First-principles data

r2SCAN, from the Fermi surface predicts that LaRh2Si (Cmcm) has a directionally averaged Drude plasma energy of 3.21 eV.
PBE gives AgS (Cmcm) (wavelength: 633, thickness: 10) a CIELAB yellow-blue coordinate b* of -10, a C* value in CIELAB colour space of 11, a planar-surface α_s of 65 %, a visible light transmittance of a film 10 nm thick of 73 %, a width of the hyperbolic energy window of 0.75 eV and a ΔR between polarizations at 633 nm of 29 points.
r2SCAN+rVV10 gives YOBr3 (Cmc21) an atomic volume of 26.7 Å³ per atom.
the Wannier-Mott model (on r2SCAN's masses and permittivity) gives Mg3P2 (P-3m1) a Wannier–Mott exciton Rydberg energy Ry* of 0.027 eV and a Wannier-Mott exciton radius of 34.0 Å.
r2SCAN+rVV10 gives CrS2 (C2/m) a magnetic moment per atom of 0.00 Bohr magnetons per atom.
r2SCAN gives Zr2TiMoGe2 (Immm) a formation energy per atom of -0.79 eV/atom.
HSE06 predicts that Hg(NH2)Cl (Pmma) has a theoretical band-gap energy of 3.88 eV.
HSE06, of the electrons alone, at long wavelengths gives CaCN2 (R-3m) a birefringence of 0.454 and a RI of 1.756.
Experiment gives GeTe (R3m) a density of 6.14 g/cm³. optB86b-vdW gives GeTe (I4mm) a volumetric mass density of 6.16 g/cm3 and a decomposition energy ΔE_d (compound minus competing phases) of 8 meV atom⁻¹.
In experiments on BiCl3 (Pna21), the volume is 27.58 Å³/atom (diffraction). r2SCAN+D4 predicts that BiCl3 (R-3c) has an atomic volume of 29.0 Å³ per atom.
r2SCAN+rVV10 with independent particles and G0W0's gap, at 1064 nm predicts that NaReP2 (P63/mmc) has a Δn at 1064 nm (for hν < direct E_g) of 1.099 and a sub-direct-gap refractive index n(1064 nm) of 3.90.
r2SCAN gives LiPHF5 (P4/n) a magnetic moment per atom of 0.00 Bohr magnetons per atom.
r2SCAN predicts that InBO2 (R-3c) has a r2SCAN high-frequency relative permittivity of 5.12.
r2SCAN, of the electrons alone, at long wavelengths predicts that LiSi5BO12 (P21) has a birefringence of 0.017 and a RI of 1.459.
HSE06 gives BaHgO2 (P-6m2) a formation energy per atom of -1.62 eV/atom.
r2SCAN gives CaAs2O6 (P-31m) a highest principal lattice thermal conductivity (LTC) at 300 K from an r2SCAN phonon BTE calculation of 21.79 W m-1 K-1, a phonon mean free path at which the normalized cumulative κ_L reaches 0.5 (BTE with r2SCAN, T = 300 K) of 35.2 nm, an isotropic average of the lattice thermal conductivity tensor at 300 K without isotopic disorder (phonon Boltzmann equation, r2SCAN meta-GGA) of 17.28 W m-1 K-1 and a four-phonon contribution to the total scattering rate of heat-carrying phonons at 300 K (BTE, r2SCAN) of 3 %.